Calculated properties

In the lab, Pt2Eu (Fd-3m) shows a volume of 19.25 Å³/atom (diffraction). C15 Pt2Eu was studied in GGA-PBEsol, where its mean atomic volume equals 18.7 Å^3/atom.